DFT results

L12 Fe<sub>3</sub>Ge was studied in mBEEF, where its average volume per atom equals 12.0 Å^3/atom. When Fe3Ge (P63/mmc) is measured, the volume is 12.21 Å³/atom (diffraction).

Sc<sub>3</sub>ZnO [Pm-3m] was studied in HSE06, where its average volume per atom equals 16.5 Å^3/atom.

Within HSE06, Rh<sub>5</sub>Cd [P4/mmm] is found to have an average volume per atom of 14.4 Å^3/atom.

YSc<sub>2</sub>Ga<sub>2</sub>N<sub>5</sub> [I4/mmm] was studied in HSE06, where its average volume per atom equals 11.4 Å^3/atom.